Simulation summary

Calculations on V$_4$O$_3$F$_5$ (space group Imm2) with r2SCAN+D3(BJ) yield a largest spin moment on one atom of 1.939 μB.
With TASK, we obtain for Si$_\text{B}$ (site 2 of 4) in ordered Ga$_{0.75}$Al$_{0.25}$BN$_2$ (space group P3m1) (doped with 25% silicon) a largest spin moment on one atom of 0.120 μB.
With r2SCAN+rVV10, we obtain for Co$_\text{Pt}$ (site 4 of 4) in V$_2$Pt$_9$Au (space group P4/mmm) (1-in-18 replacement) a largest spin moment on one atom of 2.156 μB.
Calculations on Rb$_2$MnF$_5$ (space group P4/mmm) with DFT-r2SCAN yield a largest spin moment on one atom of 3.409 μB. Measurements on it find an ordered moment of 3.3 μB (for Mn, give or take 0.1, by neutron diffraction, on a powder).
Calculations on LiBa$_4$Ru$_3$O$_{12}$ (space group Im$\bar{3}$m) with HSEsol (remark: not the ground state; doubtful: a missing or small moment may come from starting with too little spin, or none) yield a largest spin moment on one atom of 0.445 μB.
Calculations on W$_2$MoVTe$_8$ (space group Pmm2) with DFT-HSE06 yield a largest spin moment on one atom of 1.665 μB.
With DFT-HSE06, we obtain for a two-dimensional (2D) nanosheet of FeWO$_4$Cl (space group P4/nmm) (1-layer-thick film) (remark: not the ground state) a largest spin moment on one atom of 4.153 μB.
Calculations on the CrBr$_2$ (001) surface (space group P4$_2$/mnm) (9.4 Å thin film) with TM yield a largest spin moment on one atom of 3.820 μB.
With AM05, we obtain for Rb$_2$MnBr$_4$ (space group I4/mmm) a largest spin moment on one atom of 4.313 μB.
With HISS, we obtain for a two-dimensional (2D) nanosheet of VMn$_3$Te$_8$ (remark: doubtful: the moment doesn't fit the electron count, so bands are partly filled on this k-mesh) a largest spin moment on one atom of 4.110 μB.
With TASK, we obtain for the HoOF (0001) surface (space group R$\bar{3}$m) (6.3 Å thin film) a largest spin moment on one atom of 3.876 μB.
With HISS, we obtain for LaY$_2$IrO$_7$ (space group Cmcm) a largest spin moment on one atom of 1.159 μB.
With HLE17, we obtain for Sb substituting for Cu in Cu2O (space group Pn-3m) (1 in 16) a largest spin moment on one atom of 0.473 μB.
With DFT-HSE06, we obtain for P substituting for Te in Sr2OTe (space group P4/nmm) (1 in 8) (remark: doubtful: differences from other cells or methods may come from unequal k-meshes, smearings or other settings) a largest spin moment on one atom of 0.310 μB.
Calculations on the Mg$_2$MnGaN$_4$ (010) surface (space group Pmn2$_1$) (11.4 Å thin film) with DFT-HSE06 yield a largest spin moment on one atom of 1.868 μB.
Calculations on BaSrCrO4 (space group P21/m) with DFT-PBEsol yield a largest spin moment on one atom of 1.465 μB.